* La₂CoSnO₆ (Fm3̄m), pressure: 5 GPa: HSE calculated bandgap energy 0.00 eV
* In₂BP₂Sb (I4mm): GGA-PBE atomic volume 25.5 Å3/atom
* Rb₂SeCl₃I₃ (R3m), pressure: 2 GPa: PBE+D3(BJ) (remark: doubtful) me* 0.31 m₀
* B6N5As (R32): optB86b-vdW hole effective mass (harmonic mean over directions) 0.442 m₀
* Sn2FeTaO6 (P4/mmm): PET-OMat-S (machine-learned potential) (remark: without LO-TO splitting) maximum zone-center phonon frequency (no LO-TO splitting) 708 cm^-1
* InGaAlP₃ (P3m1): RPBE me* 0.11 m₀
* Ti6CN5 (P2/m), +3% uniaxial strain along [010]: GGA-PBEsol (remark: doubtful: the average over energy may be far from the value at the Fermi level itself, and can even change the other way) DOS within ~0.4 eV of EF 0.388 states/eV per atom
* dyscrasite (Ag₃Sb) (Pmm2), ε_biax = -1% in the (100) plane: r²SCAN maximum distance from Ag to its first-shell neighbors 3.235 Å, strain along the (100) plane normal 1.440 %
* rhombohedral Bi₂Se₃: GFN1-xTB (tight binding) arithmetic mean of the Voigt and Reuss shear moduli 16.65 GPa, VRH Young's modulus 44.26 GPa, C11 82.46 GPa, C12 33.41 GPa, C13 30.90 GPa, C33 47.89 GPa; vs observed: Bi2Se3 (R-3m): Young's modulus = 110.2 GPa (Se-deficient, Bi-rich, c-axis-oriented film on InP(111), nanoindentation)
* Zr₃GeO₈ (Pmmm), uniaxial strain ε = +1% along [010]: r²SCAN hole effective mass (harmonic mean over directions) 2.128 m₀, energy relative to the unstrained structure 1.221 meV/atom, σ (uniaxial, tension positive) 3.537 GPa
* MoAs₂ (C2/m): r²SCAN DOS within ~0.2 eV of EF 0.324 states/eV per atom
* In2AlN3 (P-3m1), at 4 GPa: revPBE+D3(BJ) calculated bandgap energy 1.28 eV
* ordered Zr₀.₅Ti₀.₅SeTe, sheet: r²SCAN (remark: without LO-TO splitting) maximum zone-center phonon frequency (no LO-TO splitting) 279 cm^-1
* ErHfC₄ (Pmmm): GGA-PBEsol length of lattice vector a 2.706 Å, lattice parameter b 3.628 Å, cell length c 6.135 Å, volumetric mass density 10.86 g/cm3, average distance from each atom to its closest neighbor 1.883 Å, distance from hafnium to the closest atom in its first coordination shell 2.383 Å
* In2AlAs3 (P3m1): GGA-PBEsol volumetric mass density 5.057 g/cm3, average distance from each atom to its closest neighbor 2.551 Å, length of lattice vector a 4.195 Å, cell length c 20.74 Å, ⟨d⟩ from the As site to its 4 NNs 2.578 Å
* RuGe₂ (Cmce): DFT-LDA atomic volume 15.9 Å3/atom
* C, sheet, -2.4% in-plane biaxial strain: GGA-PBEsol average distance from each atom to its closest neighbor 1.387 Å, vertical height h between the lowest and highest atoms 0.000 Å, distance from carbon to the closest atom in its first coordination shell 1.387 Å, maximum distance from C to its first-shell neighbors 1.387 Å
* AlBN2 (P-4m2), +1% biaxial strain in the (100) plane: r²SCAN energy relative to the unstrained structure 3.301 meV/atom, average of the two in-plane principal stresses (tension taken as positive) 6.662 GPa
* TiO₂-II (Pbcn), uniaxial strain ε = +0.5% along [001]: GFN1-xTB (tight binding) lowest optical phonon frequency at Γ (imaginary shown as negative) 137.3 cm^-1
* W2CoSi (F-43m): PET-OMat-S (machine-learned potential) formation energy per atom 0.12 eV atom⁻¹
* Li₈PbO₆ (R3̄), +6.75% [11̄00]/[0001] shear strain: PBE+D3 hole effective mass (harmonic mean over directions) 2.126 m₀
* Ni2Si (Pnma): r²SCAN+rVV10 DOS within ~0.4 eV of EF 0.400 states/eV per atom
* GeS (R3m): GGA-PBE atomic volume 20.8 Å3/atom; vs observed: GeS (Pnma): volume = 20.48 Å³/atom (diffraction)
* ZnP₄ (P4₁2₁2): LAK (remark: doubtful) hole effective mass (harmonic mean over directions) 2.263 m₀
* L10 FeNi (P4/mmm): vdW-DF-cx atomic volume 10.8 Å3/atom; vs observed: volume = 11.49 Å³/atom (diffraction)
* BaSrTi2O6 (P4mm), -1.6% biaxial strain in the (001) plane: r²SCAN atomic volume 12.3 Å3/atom
* ordered Sn₀.₅Ge₀.₅S₀.₅Te₀.₅ (R3m): rev-vdW-DF2 bulk modulus B 38 GPa
* stannite Cu₂CdSnS₄, ε_biax = +1.2% in the (001) plane: GGA-PBEsol atomic volume 20.9 Å3/atom
* zinc-blende BeS, [001] axis strained by -3%, remaining dimensions unchanged: PBEsol+D3(BJ)-ATM me* 0.36 m₀
* brannerite-type ZnV₂O₆, ε_biax = -2.4% in the (001) plane: r²SCAN maximum distance from Zn to its first-shell neighbors 2.174 Å, strain along the (001) plane normal 4.363 %
* ZrTaC₂ (P4/mmm): r²SCAN DOS within ~0.2 eV of EF 0.269 states/eV per atom, average Fermi velocity 7.949 10⁵ m/s
* VSnS2Se2 (P3m1), +0.8% biaxial strain in the (0001) plane: r²SCAN+D3(BJ) strain along the (0001) plane normal -0.739 %